Within GGA-PBE, C54 TiSi2 (Fddd) is found to have a cell volume per atom of 14.2 A^3/atom. As measured, TiSi2 (Fddd) has a volume of 14.14 Å³/atom (diffraction). NbCrN2 (Pmm2) (-1.2% [001] uniaxial strain) was studied in GGA-PBE, where its cell volume per atom equals 9.5 A^3/atom.